Computed values

zinc-blende gallium(III) antimonide (F-43m, no. 216) / LDA (remark: doubtful: the gap is so narrow that the bands may be crossed or inverted) / computed band gap Eg: 0.1 eV [observed: band gap 0.67 eV (zincblende, 300 K)]
C8H7ClO2Ru (P-1, no. 2) / LDA / computed band gap Eg: 2.6 eV
ZrPdPb (F-43m), on the lattice of TiPdPb / QSGW / computed band gap Eg: 0.7 eV
La4Bi3Te (Fmmm, no. 69) / HSE06 / computed band gap Eg: 0.0 eV
Mg3Y4Ag (P4/mmm, no. 123), (110)-plane biaxial strain: -1.5%, cell clamped out of plane / MS-B86bl / computed band gap Eg: 0.0 eV
Cs2SnF6 (cesium hexafluorostannate(IV)) (Fm-3m, no. 225) / GW (G₀W₀@r²SCAN) / computed band gap Eg: 10.1 eV
InAlSbAs (P3m1) / QSGW / computed band gap Eg: 0.9 eV
Ti5Pb3 (P6_3/mcm, no. 193) / LDA / computed band gap Eg: 0.0 eV
Xe (Fmmm) / HSEsol / computed band gap Eg: 7.3 eV [observed: Xe (Fm-3m): band gap 9.28 eV (experimental value quoted from Haensel et al.)]
Cs2TaOCl5 (I4mm, no. 107) / rSCAN / computed band gap Eg: 2.8 eV
TiNiAl6 (C2) / vdW-DF3-opt2 / computed band gap Eg: 0.0 eV
K4Pt2Te3Se (Cm), -0.8% biaxial strain in the (100) plane / r²SCANh / computed band gap Eg: 1.6 eV